Compound	Space group	System	expt.	Functional	Remark	Result
monoclinic WSSe	Cm, monoclinic	freestanding sheet, 1-layer-thick film	WSSe (alloy, P63/mmc): optical gap = 1.77 eV (1 layer, micro-photoluminescence peak)	r2SCAN+rVV10	-	calculated minimum direct energy gap 1.825 eV
orthorhombic BaSrHf2O6	Cmmm, orthorhombic	-	-	r²SCAN	-	formation enthalpy -3.63 eV/atom
trigonal In2AlP2Sb (11-20) surface	P-3m1, trigonal	5.7 Å thick	-	PBEsol	-	E_surf 0.68 J m⁻²
Mg2SSe	P-4m2	As substituting for Se, 1 in 8	-	r2SCAN+D4	-	net spin magnetic moment per cell 1 μ_B; maximum spin magnetic moment on a single atom 0.334 μ_B
rhombohedral Sb (0001) surface	R-3m, rhombohedral	11.0 Å thick	-	PBEsol	-	E_surf 0.29 J m⁻²
In2GaAlO6	P-6m2	Pb substituting for In, 1 in 6	-	PBEsol	doubtful: the moment doesn't fit the electron count, so bands are partly filled on this k-mesh	net spin magnetic moment per cell 0.875 μ_B; maximum spin magnetic moment on a single atom 0.192 μ_B
monoclinic Al4SiO8	C2/m, monoclinic	-	Al4SiO8 (mullite, Pbam): band gap = 7.7 eV (single crystal, 2:1-mullite)	PBEsol	-	calculated electronic band gap 4.57 eV
MnP-type CrP (100) surface	-	5.3 Å thick	-	optB88-vdW	doubtful	E_vac − EF 5.09 eV
PdS	P42/mmc	-	PdS (P42/m): volume = 17.07 Å³/atom (diffraction)	r2SCAN+rVV10	-	average volume per atom 18.6 Å³/atom
TiHfNbC3	P3m1	-	-	PBEsol	-	average DOS within approximately ±0.4 eV of the Fermi level 0.258 states/eV per atom
orthorhombic Sn2GeSiO8	Cmm2, orthorhombic	neutral O vacancy (site 1 of 4), simulation box of 24 atoms	-	PBEsol	doubtful: the result may have an error that comes from the set-up or the analysis	avg. 1NN radial relaxation around the defect (+ outward, − inward) 0.222 Å
In3AlGa2Se6	-	freestanding sheet	-	HSE06@PBE	-	calculated electronic band gap 2.64 eV
orthorhombic TaW (100) surface	Cmmm, orthorhombic	8.0 Å thick	-	PBE	-	E_vac − EF 3.97 eV
SnGeO4	Cmmm	(100) surface, 9.8 Å film	-	PBE	-	calculated electronic band gap 0.54 eV
B2 NiGa	-	neutral Ga vacancy, simulation box of 32 atoms	-	PBE	-	average DOS within approximately ±0.4 eV of the Fermi level 0.514 states/eV per atom
rhombohedral Al2NP (11-20) surface	R3m, rhombohedral	5.2 Å thick	-	rSCAN	-	CBM depth below vacuum 4.36 eV